DFT results

Within PET-MAD-S 1.6 (machine-learned potential), monoclinic In₆P₂As₃Sb in Cm, No. 8 is found to have an atomic volume of 28.5 Å^3/atom.

CuPt-ordered In₀.₅Ga₀.₅P was studied in HSE06@PBE, where its computed energy gap equals 1.45 eV. As measured, In0.5Ga0.5P (R3m) has a band gap of 1.85 eV (CuPt-ordered, 298 K, ordered alloy, smallest gap observed).

Within PET-MAD-S 1.6 (machine-learned potential), monoclinic SnGeBi₂Sb₂Te₈ in C2/m, No. 12 is found to have a heat of formation of -0.02 eV atom⁻¹.

SnGe3O8 in Cmmm was studied in r2SCANh, where its computed maximum gap around the Fermi energy equals 2.799 eV and its computed energy of the lowest unoccupied state relative to the highest occupied state equals 2.799 eV.

Within SCAN, Sr2TiRuO6 in I4/m is found to have a N(E) within ~0.4 eV of E_F of 0.197 states/eV per atom, a spin polarization around the Fermi energy of -96.41 % and a largest local magnetic moment (spin contribution) of 1.414 μB.

monoclinic NiCu₂(100) surface in C2/m, No. 12 (d_slab = 15.2 Å) was studied in LDA (remark: doubtful: it includes the strain energy of another functional's geometry), where its surface energy equals 2.93 J/m2.

rocksalt tantalum monocarbide(110) surface (d_slab = 4.7 Å) was studied in GGA-PBEsol, where its N(E) within ~0.2 eV of E_F equals 0.677 states/eV per atom.

Within SCAN, a Ge atom occupying a N lattice site (GeN) in willemite-II trisilicon tetranitride (1 of 16 replaced) (remark: doubtful: it includes the strain energy of another functional's geometry) is found to have a substitution energy E_sub of 7.67 eV.

Within LDA, a two-dimensional structure of orthorhombic MoSeTe in Pnma, No. 62 (layer count 1) is found to have a computed energy gap of 0.00 eV.

tetragonal LaBiO₂I₂ in P4mm, No. 99 was studied in HSE06@PBE, where its computed E_g^dir equals 2.731 eV.

Within GGA-PBEsol, the (100) surface of Co2InSb in C2/m (6.0 Å film) is found to have a computed energy gap of 0.00 eV.

A neutral Ba vacancy in Ba2LaCu3O6 in P4/mmm (24-atom cell) was studied in GGA-PBEsol, where its mean outward NN displacement Δr around the defect equals 0.012 Å and its displacement d_max of the most displaced host atom equals 0.286 Å.

The (11-20) surface of wurtzite CuCl in P63mc (5.7 Å film) was studied in PBE+D3(BJ), where its ionisation energy equals 5.54 eV.

monoclinic Pt₂NiCd(010) surface in C2/m, No. 12 (d_slab = 4.1 Å) was studied in LDA, where its average nearest-neighbor distance equals 2.556 Å, its vertical distance between the film's topmost and bottommost nuclei equals 3.124 Å and its shortest interatomic contact equals 2.270 Å.

Within HSE06@PBE, gallium(III) nitride(101̄0) surface (d_slab = 8.4 Å) is found to have a computed E_g^dir of 2.657 eV. Experiment gives bulk GaN (hexagonal, P63mc) a band gap of 3.4 eV.

Within r²SCAN, a Cd atom occupying a Sn lattice site (CdSn) (site 1 of 2) in orthorhombic AgCu₅Sn₂ in Pmm2, No. 25 (25% Cd-doped) is found to have a lattice parameter along the a axis of 4.325 Å, a unit-cell edge length b of 5.752 Å, a lattice constant c of 4.742 Å, a ⟨d_NN⟩ (dopant site, 12-fold coordination) of 2.814 Å and a volumetric strain based on volume per atom of -1.119 %.

Within LDA, a neutral Si vacancy (site 9 of 11) in GeSi11 in Cm (36-atom cell) (remark: doubtful) is found to have a total magnetization of the cell of 0.500 μB and a largest local magnetic moment (spin contribution) of 0.081 μB.

Within GGA-PBE, tetragonal Ba₂ScGaO₄F₂ in I4/mmm, No. 139 (remark: doubtful: it includes the strain energy of another functional's geometry) is found to have a mixing energy relative to BaGaO₂F and BaScO₂F in the P4/mmm structure of -24.09 meV/atom.

Within GGA-PBEsol, tetragonal Pt₅InP in P4/mmm, No. 123 is found to have a lattice parameter along the a axis of 3.947 Å and a lattice constant c of 6.980 Å. When it is measured, a = 3.947, c = 6.974 Å (tetragonal 1-5-1 layered structure, 300 K, synchrotron powder XRD).

A neutral Te interstitial in Mo2S2SeTe in P3m1 (24-atom cell) was studied in rev-vdW-DF2 (remark: doubtful: the cells may differ in a second way, such as a distortion that only some of them made, so their differences needn't come from the stated change), where its displacement d_max of the most displaced host atom equals 2.845 Å.

Al2GaAs3 in Cmc21 was studied in r2SCAN+rVV10, where its directionally averaged hole effective mass (harmonic mean) equals 0.274 m₀, its polycrystalline shear modulus in the Voigt-Reuss-Hill approximation equals 44.35 GPa, its Young's modulus E in the Hill approximation equals 111.5 GPa and its frequency of the highest optical mode at Γ in the computed cell equals 362.3 cm⁻¹.

rhombohedral TiTaC₂(112̄0) surface in R3̄m, No. 166 (d_slab = 9.3 Å) was studied in PET-OMAD-S (machine-learned potential), where its surface energy equals 3.88 J/m2.

A two-dimensional structure of tetragonal cadmium(II) chloride in P4̄m2, No. 115 (layer count 1) was studied in PBE+D3(BJ), where its conduction-band effective mass equals 0.57 m₀.

gallium(III) phosphide(110) surface (d_slab = 9.6 Å) was studied in PBEsol+D3(BJ), where its ionisation energy equals 5.32 eV. In experiments on it, the ionisation energy is 5.95 eV ((110) face).